Compound	Space group	System	Method	Result	experimental value
Li3Sb	Fm-3m	-0.75% axial strain in the [111] direction	PBEsol	shear modulus (Hill average) 28.26 GPa; Young's modulus (Hill average) 66.67 GPa; energy relative to the unstrained cell 0.275 meV/atom; uniaxial stress, positive in tension -0.768 GPa; Poisson's ratio (Hill average) 0.180	-
B2 YAu	Pm-3m	-	r2SCAN	electron-phonon coupling constant λ 0.564; electrons' mean free path at 300 K 4.895 nm	-
TiWN	I41md	-	PET-OMat-S (machine-learned potential)	lowest optical phonon at the zone centre (negative if imaginary) 108.5 cm⁻¹	-
A15 Nb3Au	-	-	PBEsol	lattice constant a 5.174 Å; density 11.40 g/cm³; mean distance to the nearest neighbour 2.663 Å	a = 5.21 Å (A15)
CuAu-ordered InGaP2	P-4m2	-	PBEsol	volume 22.6 Å³ per atom	-
ZnTe	F-43m	-1.2% biaxial strain in the (001) plane	optB86b-vdW	hole mass (harmonic mean over directions) 0.177 m_e; energy relative to the unstrained cell 1.624 meV/atom; mean in-plane stress, positive in tension -0.758 GPa	unstrained ZnTe (zincblende, F-43m): hole mass 0.6 m_e
RuAl	P-6m2	-	r2SCAN	density of states within about 0.2 eV of the Fermi level 0.457 states/eV per atom; mean Fermi velocity 7.095 10⁵ m/s; Drude plasma energy (mean over directions) 7.377 eV; Drude plasma energy (in the basal plane) 5.288 eV; Drude plasma energy (along c) 10.36 eV; resistivity times mean free path, ρλ (mean over directions) 8.057 10⁻¹⁶ Ω m²	-
InGaN2	R-3m	+2% axial strain in the [0001] direction	GFN1-xTB (tight binding)	energy relative to the unstrained cell 1.884 meV/atom; uniaxial stress, positive in tension 2.424 GPa	-
rock-salt TiC	Fm-3m	-	r2SCAN	volume 10.1 Å³ per atom	volume 10.13 Å³/atom (diffraction)
ScGaN2	P3m1	-	PBEsol	energy of formation -1.12 eV per atom	-
Hf2CN	P-3m1	-	r2SCAN	density of states within about 0.2 eV of the Fermi level 0.269 states/eV per atom; mean Fermi velocity 5.838 10⁵ m/s; Drude plasma energy (mean over directions) 4.596 eV; Drude plasma energy (in the basal plane) 3.846 eV; Drude plasma energy (along c) 5.811 eV; resistivity times mean free path, ρλ (mean over directions) 14.28 10⁻¹⁶ Ω m²	-
B2 PdCu	-	+2% axial strain in the [110] direction	MACE-MPA-0 (machine-learned potential)	energy relative to the unstrained cell 1.847 meV/atom; uniaxial stress, positive in tension 2.269 GPa	-
3C-SiC	-	-	PBEsol	volume 10.3 Å³ per atom	volume 10.35 Å³/atom (diffraction)
GeSi3	P3m1	(0001) plane strained biaxially by -2%	GW (G0W0 from PBE)	theoretical smallest direct gap 1.637 eV	-
2H-SnS2	-	(0001) plane strained biaxially by -1%	PBE+D3(BJ)	lattice constant a 3.631 Å; lattice constant c 5.844 Å; density 4.549 g/cm³; mean distance to the nearest neighbour 2.573 Å; shortest distance from Sn to its first shell of neighbours 2.573 Å; longest distance from Sn to its first shell of neighbours 2.573 Å	unstrained SnS2 (P-3m1): a = 3.651, c = 5.904 Å (single crystal, vapor transport, 750-700 C, X-ray diffraction); unstrained SnS2 (berndtite, P-3m1): density 4.5 g/cm³ (synthetic)
löllingite (FeAs2)	-	-	PBE	volume 15.3 Å³ per atom	volume 15.24 Å³/atom (diffraction)